At the r2SCAN+D4 level, GeSeS(100) (#2) shows an E_vac − E_VBM of 6.25 eV. According to r2SCAN meta-GGA, the (110) surface plane of HgB4O7 (mercury tetraborate) (#31) has an E_vac − E_VBM of 7.26 eV. According to r2SCAN meta-GGA, chalcopyrite BeSnAs2(110) (#122) has an E_vac − E_VBM of 5.15 eV. According to r2SCAN meta-GGA, the (0001) surface of Tl10Sr12O17 (P-3m1) has an E_vac − E_VBM of 5.19 eV. At the r2SCAN meta-GGA level, AgBi2SbO4(TeO3)2(110) (#2) shows an E_vac − E_VBM of 5.61 eV. At the r2SCAN meta-GGA level, the (001) surface plane of actinium tantalum oxide (AcTaO4) (#88) shows an E_vac − E_VBM of 6.85 eV. At the r2SCAN+rVV10 level, the (001) surface of Li2HfTe3 (C2/m) shows an E_vac − E_VBM of 3.90 eV. At the r2SCAN meta-GGA level, the (101) surface of Zn4PS2I (I-42m) shows an E_vac − E_VBM of 5.99 eV. According to r2SCAN+rVV10, Ra3Pb6Te2Se7(2-1-12) (#162) has an E_vac − E_VBM of 4.45 eV. According to r2SCAN+rVV10, the (100) surface of RbTl2BiSe3 (P213) has an E_vac − E_VBM of 4.59 eV. According to r2SCAN+rVV10, the (100) surface plane of lead cadmium iodide (PbCdI4) (#62) has an E_vac − E_VBM of 6.51 eV. At the r2SCAN meta-GGA level, the (100) surface plane of Cs2CuBi intermetallic (#63) shows an E_vac − E_VBM of 1.55 eV. According to r2SCAN meta-GGA, the (100) surface plane of hafnium tin oxide (HfSnO4) (#51) has an E_vac − E_VBM of 7.53 eV. At the r2SCAN+rVV10 level, the (102) surface of ZnBe3Te4 (I-42m) shows an E_vac − E_VBM of 5.50 eV. According to r2SCAN meta-GGA, the (010) surface plane of TeO2 (tellurium dioxide) (#14) has an E_vac − E_VBM of 5.97 eV. According to r2SCAN meta-GGA, CuPt-ordered Ga0.5Al0.5As(11-20) (#160) has an E_vac − E_VBM of 5.38 eV. According to r2SCAN meta-GGA, the (001) surface plane of Ca2Ta2O7 (calcium pyrotantalate) (#4) has an E_vac − E_VBM of 6.43 eV. According to r2SCAN+U, the (0001) surface of HfMo2O8 (P-31c) has an E_vac − E_VBM of 9.08 eV. At the r2SCAN+U+rVV10 level, the (001) surface of orthorhombic CuGeO3 (Pmma) shows an E_vac − E_VBM of 7.60 eV. According to r2SCAN+rVV10, the (0001) surface of 2H-MoS2 (P63/mmc) has an E_vac − E_VBM of 5.70 eV. When MoS2 (2H monolayer, P63/mmc) is measured, the ionisation energy is 6.02 eV (monolayer, UPS). At the r2SCAN+rVV10 level, the (11-20) surface plane of AgCN (silver cyanide) (#160) shows an E_vac − E_VBM of 6.26 eV. At the r2SCAN meta-GGA level, the (100) surface plane of zinc beryllium selenide (ZnBeSe2) (#26) shows an E_vac − E_VBM of 6.18 eV. At the r2SCAN meta-GGA level, the (101) surface of SrAl2C2 (Fddd) shows an E_vac − E_VBM of 3.14 eV. According to r2SCAN meta-GGA, Cr2VBO6(100) (#2) has an E_vac − E_VBM of 4.58 eV.